First-principles data

Formula; Space group; System; Theory; Volume [Å3/atom]; measured
AlAs2Ga2N; P3m1, No. 156; -; vdW-DF2; 21; -
MoRu2; C2/m, No. 12; +1% [100] uniaxial strain; PBEsol; 14; -
Hf2O6W; C2, No. 5; -; PBEsol; 22; -
WHfS2Se2; P3m1; -; r²SCAN+rVV10; 22; -
Na2BeGeP2; P3m1; -; LDA; 19; -
C3H6N2S; P21/c, No. 14; pressurized to 1 GPa; r²SCAN+D3(BJ); 9; C3H6N2S (P21/c) at ambient pressure: volume = 9.55 Å³/atom (120 K, diffraction)
Nb2Ir3; I4/mmm; -; r2SCAN; 16; -
CoFe2Mn3Ni2; R3m, No. 160; -; PET-OMat-S (machine-learned potential); 11; -
Ag2BaO2; I41/amd, No. 141; -; MACE-MPA-0 (machine-learned potential); 20; -
C4HfMoNb2; C2/m, No. 12; +0.75% [001] uniaxial strain; PET-MAD-S 1.6 (machine-learned potential); 11; -
As4GeMgSiZn; I-4, No. 82; -; r2SCAN; 23; -
C18H4Cl4N4S4; P-1; at 0.5 GPa; r²SCAN+D3(BJ); 13; C18H4Cl4N4S4 (P-1) at ambient pressure: volume = 13.47 Å³/atom (93 K, diffraction)
Hf2Ge; I4/mcm; -; PBEsol; 19; -
IGZO (InGaZnO4); R3m, No. 160; (10-10) plane strained biaxially by +0.5%; HSE06; 12; -
BrFeN3O3; P63mc, No. 186; -; PET-MAD-S 1.6+D3(BJ) (machine-learned potential); 17; -
W3VS7Te; P3m1; spins alternating (0001) planes; rev-vdW-DF2; 19; -
Bi2Sb2STe5; R3m; -1% uniaxial strain along [11-20]; rev-vdW-DF2; 32; -
β-acetonitrile (C2H3N); Cmc21; at 2 GPa; PBEsol+D3(BJ); 8; C2H3N (Cmc21) at ambient pressure: volume = 10.74 Å³/atom (206 K, diffraction)
WSe2; P-6m2; at 4 GPa; LDA; 20; WSe2 (P63/mmc) at ambient pressure: volume = 20.26 Å³/atom (diffraction)
C2GePb; P3m1, No. 156; pressurized to 4 GPa; rev-vdW-DF2; 15; -
CdPd7; Fm-3m, No. 225; -; PET-MAD-S 1.6 (machine-learned potential); 15; -
MoS8WZr2; P3m1, No. 156; -; HSE06+D3(BJ); 19; -
Pd3Ru; Pm-3m, No. 221; -; LAK; 16; -
Ga3Mn2; P-3m1, No. 164; (0001) plane strained biaxially by -3.6%; PET-OMat-S (machine-learned potential); 15; -